When the niobium cobalt gallium arsenide Nb2Co2GaAs (space group I-42d) is calculated with TM (remark: doubtful: it includes the strain energy of another functional's geometry), the ΔEf is -0.51 eV/atom.
We ran PET-MAD-S 1.6+D3(BJ) (machine-learned potential) on InGa2Al3Sb6 (space group R3) and found that its frequency of the lowest Γ-point optical mode (negative values denote imaginary frequencies) is 44.36 cm⁻¹.
When Al2Ti2O7 (space group C2/c) (+1.5% uniaxial strain along [001]) is calculated with HSE12, the calculated minimum direct band gap is 5.997 eV.
We ran r²SCAN+D4 on the lithium gallium selenide LiGaSe2 (space group P-4m2) and found that its V/N is 22.7 Å3/atom. As measured, LiGaSe2 (Pna21) has a volume of 22.98 Å³/atom (diffraction).
When Pb2Y2ZnW2O12 (space group R-3) is calculated with r²SCAN (remark: doubtful: it includes the strain energy of another functional's geometry), the ΔEf is -2.50 eV/atom.
We ran r²SCAN on the chromium nickel boride Cr2NiB2 (space group Immm) and found that its ΔEf is -0.29 eV/atom.
We ran vdW-DF3-opt2 on MgCd2HgS4 (space group I-42m) (+1.6% uniaxial strain along [100], other dimensions held) and found that its hole effective mass mh* harmonically averaged over directions is 0.354 m₀, its elastic strain energy is 1.323 meV atom⁻¹ and its uniaxial normal stress (compression negative) is 1.081 GPa.
We ran r²SCAN+D3(BJ)-ATM on TiTa2SnS8 (space group P2/m) and found that its D(E) averaged from about 0.4 eV below to about 0.4 eV above EF is 0.452 states/eV per atom.